DFT results

| Compound | Space group | Case | experiment | Method | Remark | Result |
|---|---|---|---|---|---|---|
| BGO (bismuth germanate) | - | - | band gap = 4.1 eV (eulytite, 298 K, approximate value) | HSE06+D3 | - | calculated least direct gap 5.06 eV |
| ilmenite-type sodium bismuthate | - | r2SCAN-optimized structure | optical gap = 2.6 eV (at an unstated temperature) | G0W0 from r2SCAN | - | calculated band gap 3.02 eV |
| FeSi-type OsSi | P213 | on the r2SCAN structure | band gap = 0.34 eV (cubic FeSi type, 300 K) | HLE17 | - | calculated least direct gap 0.49 eV |
| NaSb | P2_1/c | r2SCAN+rVV10 optimized structure | band gap = 0.8 eV (monoclinic, approximate) | B3LYP | - | calculated least direct gap 1.52 eV |
| cubic Laves phase Rh2Ho | - | - | - | revPBE+D3 | - | energy of formation -0.72 eV/atom |
| transjordanite (dinickel phosphide) | - | - | - | r2SCANh | - | net moment 0.00 μB/atom |
| RbTiO(PO4) | Pna21 | - | a = 12.963, b = 6.503, c = 10.562 Å (293 K, diffraction, on the paper's own axes) | DFT (r2SCAN) | - | lattice constant a 12.976 Å; lattice constant b 6.524 Å; lattice constant c 10.545 Å |
| monazite-type europium phosphate | - | - | formation enthalpy = -1870 kJ/mol, or -3.231 eV/atom (powder, 298 K, oxide melt solution calorimetry) | vdW-DF-cx | - | energy of formation -2.83 eV/atom |
| NH4Cl | P-43m | - | - | SCAN | - | elastic constant C33 48.4 GPa; elastic constant C44 14.3 GPa; elastic constant C66 14.3 GPa |
| cesium bismuth telluride (CsBi4Te6) | C2/m | - | band gap = 0.08 eV (approximate) | HSE06+D3 | - | calculated least direct gap 0.69 eV |
| SrBi2Nb2O9 | Cmc21 | - | band gap = 3.43 eV (powder, UV-visible absorption edge) | hybrid DFT (HSE06) | - | calculated band gap 3.81 eV |
| gamma′-Ni3Al | Pm-3m | - | ordered moment = 0.075 μB (cubic Cu3Au type (L1_2), for Ni, magnetisation) | r2SCAN0 | - | spin moment of Ni 0.62 μB |
| B2 RhAl | Pm-3m | - | a = 2.98 Å (CsCl type) | r2SCAN+D4 | - | lattice constant a 2.968 Å |
| cubic pyrochlore silver antimonate | - | r2SCAN-optimized structure | optical gap = 2.3 eV (at room temperature, by spectroscopic ellipsometry, on a polished pressed pellet) | r2SCANh | - | calculated least direct gap 1.84 eV |
| LiSrAlF6 | P-31c | - | - | DFT (r2SCAN) | - | energy of formation -3.87 eV/atom |
| YGG (yttrium gallium garnet) | - | - | static permittivity = 11.56 (ceramic, microwave frequency) | B3LYP | - | static permittivity 13.3 |
| diopside (CaMgSi2O6) | C2/c | - | a = 9.747, b = 8.932, c = 5.249 Å (powder XRD, on the paper's own axes) | hybrid DFT (HSE06) | - | lattice constant a 9.788 Å; lattice constant b 8.942 Å; lattice constant c 5.273 Å; cell angle β 106.31 degrees |
| germanium (Ge) | - | - | volume = 22.63 Å³/atom (298 K, diffraction) | r2SCAN+D3 | - | volume 22.5 Å³/atom |
| orthorhombic perovskite terbium scandate | - | r2SCAN-optimized structure | TbScO3 (Pnma): optical gap = 5.61 eV (extrapolated as a direct edge, at an unstated temperature, by spectroscopic ellipsometry, on a film) | r2SCAN with its own U and V | 4f levels left out | calculated band gap 5.89 eV |
| Ba2RbP5O15 | Pc | - | volume = 14.94 Å³/atom (173 K, diffraction) | DFT (r2SCAN) | - | volume 15.2 Å³/atom |
| CrB-type yttrium monosilicide | Cmcm | - | a = 4.251, b = 10.526, c = 3.826 Å (on the paper's own axes) | r2SCAN+D4 | - | lattice constant a 4.274 Å; lattice constant b 10.531 Å; lattice constant c 3.830 Å |
| vacancy-ordered double perovskite cesium tellurium bromide | Fm-3m | - | - | DFT (PBEsol) | - | energy of formation -1.11 eV/atom |
| BaPdI4O12 | P1 | - | band gap = 1.97 eV (UV-vis diffuse reflectance) | HSE06, corrected for spin-orbit coupling | - | calculated least direct gap 3.90 eV |
| aeschynite-type calcium metatantalate | - | - | - | revPBE | - | electronic permittivity 4.84 |